{"formula": "rock-salt NaCl", "sg": "Fm-3m", "experiment": "NaCl (Fm-3m): highest zone-centre phonon 164 cm⁻¹ (film, far-infrared transmission)", "xc": "LDA", "remark": "without LO-TO splitting", "top zone-centre optical mode [cm^-1]": 189}
{"formula": "gamma-Ge3N4", "experiment": "Ge3N4 (phase not stated): formation enthalpy -15.7 kcal/mol, or -0.0973 eV/atom (298 K)", "xc": "r²SCAN", "heat of formation [eV per atom]": 0.0}
{"formula": "ThS", "sg": "Fm-3m", "experiment": "formation enthalpy -94.5 kcal/mol, or -2.05 eV/atom (single crystal, 298 K)", "xc": "PET-OMATPES (a learned potential that was trained on r2SCAN), at its own relaxed structure and not DFT's", "heat of formation [eV per atom]": -2.0}
{"formula": "rutile-type RuO2", "experiment": "a = 4.51, c = 3.11 Å (tetragonal)", "xc": "PBE+D3", "lattice constant a [Å]": 4.497, "c lattice constant [Å]": 3.113}
{"formula": "rhombohedral GaF3", "experiment": "a = 5, c = 12.97 Å (VF3 type)", "xc": "HSEsol", "lattice constant a [Å]": 4.991, "c lattice constant [Å]": 12.984}
{"formula": "AlB2-type ZrB2", "sg": "P6/mmm", "experiment": "volume 10.18 Å³/atom (diffraction)", "xc": "GGA-PBEsol", "V/N [Å³/atom]": 10}
{"formula": "bixbyite In2O3", "sg": "Ia-3", "xc": "r2SCANh", "elastic modulus C33 [GPa]": 264, "elastic modulus C44 [GPa]": 68.2, "elastic modulus C66 [GPa]": 68.2}
{"formula": "PbCl2-type ThS2", "sg": "Pnma, orthorhombic", "experiment": "formation enthalpy -626.3 kJ/mol (298 K)", "xc": "GGA-PBEsol", "heat of formation [eV per atom]": -2.1}
{"formula": "CdNa2Ge2S6", "sg": "Cc, monoclinic", "xc": "HSE06", "lattice constant a [Å]": 7.393, "cell length b [Å]": 12.712, "c lattice constant [Å]": 11.662, "angle β between lattice vectors a and c [°]": 98.99}
{"formula": "sphalerite (ZnS)", "experiment": "zone-centre LO phonon 350 cm⁻¹ (zincblende, 298 K, Raman scattering)", "xc": "B3LYP", "maximum Gamma-point phonon wavenumber with the LO-TO correction [cm^-1]": 334, "ω_LO(Γ) [cm^-1]": 334}
{"formula": "cubic PbCsCl3", "case": "geometry optimized at the r²SCAN+rVV10 level", "xc": "PBE0", "calculated energy band gap [eV]": 3.3}
{"formula": "CuDyGe", "sg": "P63mc, hexagonal", "xc": "GGA-PBEsol", "heat of formation [eV per atom]": -0.7}
{"formula": "B20 GaPd", "experiment": "a = 4.89 Å (powder X-ray diffraction)", "xc": "GGA-PBEsol", "lattice constant a [Å]": 4.881}
{"formula": "tolbachite (CuCl2)", "experiment": "formation enthalpy -220.1 kJ/mol (298 K)", "xc": "LAK", "heat of formation [eV per atom]": -0.9}
{"formula": "Pd3Li2B", "sg": "P4332, cubic", "xc": "HSEsol", "heat of formation [eV per atom]": -0.5}
{"formula": "nickelphosphide (Ni3P)", "experiment": "volume 10.98 Å³/atom (diffraction)", "xc": "PET-OMATPES (a learned potential that was trained on r2SCAN), at its own relaxed structure and not DFT's", "V/N [Å³/atom]": 11}
{"formula": "LaOBr", "sg": "P4/nmm, tetragonal", "experiment": "a = 4.147, c = 7.376 Å (PbFCl type, X-ray diffraction)", "xc": "r2SCAN+D3", "lattice constant a [Å]": 4.144, "c lattice constant [Å]": 7.433}
{"formula": "Na2Zn3Se4O12", "sg": "C2/c, monoclinic", "case": "structure relaxed at the r²SCAN level", "xc": "CAM-B3LYP", "calculated min. direct gap [eV]": 8.38}
{"formula": "AlB2-type YB2", "experiment": "a = 3.304, c = 3.846 Å (AlB2 type)", "xc": "rVV10", "lattice constant a [Å]": 3.299, "c lattice constant [Å]": 3.886}
{"formula": "BiAgP2S6", "sg": "P-1, triclinic", "experiment": "volume 21.67 Å³/atom (293 K, diffraction)", "xc": "HSE06+D3", "V/N [Å³/atom]": 21}
{"formula": "GdC2", "sg": "I4/mmm, tetragonal", "xc": "BEEF-vdW", "spin moment at the Gd site [Bohr magnetons]": 6.82}
{"formula": "half-Heusler SnNiHf", "sg": "F-43m, cubic", "xc": "r2SCAN+rVV10", "calculated min. direct gap [eV]": 1.40}
{"formula": "rock-salt BaS", "sg": "Fm-3m, cubic", "case": "geometry optimized at the r²SCAN+rVV10 level", "experiment": "smallest direct gap 3.94 eV (NaCl type, single crystal, 2 K, direct gap at X point)", "xc": "G₀W₀@r2SCAN", "calculated min. direct gap [eV]": 4.06}
{"formula": "orthorhombic perovskite FeSmO3", "experiment": "formation enthalpy -1367 kJ/mol, or -2.834 eV/atom (compiled experimental thermochemistry)", "xc": "HSEsol", "heat of formation [eV per atom]": -2.8}
{"formula": "auricupride (AuCu3)", "experiment": "Debye temperature 285 K (calorimetric, low-temperature limit)", "xc": "BEEF-vdW", "longitudinal sound velocity [km/s]": 3.90, "transverse elastic wave velocity [km/s]": 1.85, "θ_Debye [K]": 254}
{"formula": "rutile GeO2", "sg": "P42/mnm, tetragonal", "experiment": "shear modulus 150.8 GPa (rutile structure, 298 K, isotropic average), Young's modulus 378 GPa (tetragonal), Poisson's ratio 0.26 (tetragonal), C11 337.2 GPa (rutile structure, 298 K), C12 188.2 GPa (rutile structure, 298 K), C13 187.4 GPa (rutile structure, 298 K)", "xc": "revPBE", "isotropic shear modulus [GPa]": 118, "isotropic Young's modulus [GPa]": 293, "effective isotropic Poisson ratio": 0.239, "elastic modulus C11 [GPa]": 239, "elastic modulus C12 [GPa]": 121, "elastic modulus C13 [GPa]": 144}
{"formula": "C15 Fe2Lu", "xc": "r2SCAN+D4", "V/N [Å³/atom]": 16}
{"formula": "vacancy-ordered double perovskite SnCs2I6", "xc": "AM05", "remark": "without LO-TO splitting", "top zone-centre optical mode [cm^-1]": 157}
{"formula": "Os2KO6", "sg": "Fd-3m, cubic", "experiment": "band gap 0 eV (a metal, no gap)", "xc": "B3LYP", "calculated energy band gap [eV]": 0.0}
{"formula": "matlockite-type BiOI", "case": "geometry optimized at the r²SCAN+rVV10 level", "experiment": "smallest direct gap 1.94 eV (298 K, optical absorption)", "xc": "PBE0", "calculated min. direct gap [eV]": 3.29}
{"formula": "Cs2W3O12Te", "sg": "P63, hexagonal", "xc": "HSE06+D3", "isotropic shear modulus [GPa]": 33.4, "isotropic Young's modulus [GPa]": 84.7, "effective isotropic Poisson ratio": 0.269, "elastic modulus C11 [GPa]": 168, "elastic modulus C12 [GPa]": 68.2, "elastic modulus C13 [GPa]": 31.9}
{"formula": "AlN", "case": "structure relaxed at the r²SCAN level", "experiment": "electronic permittivity 4.6", "xc": "r2SCAN with independent particles and r2SCAN's gap", "electronic part of the relative permittivity (ε_el)": 4.19}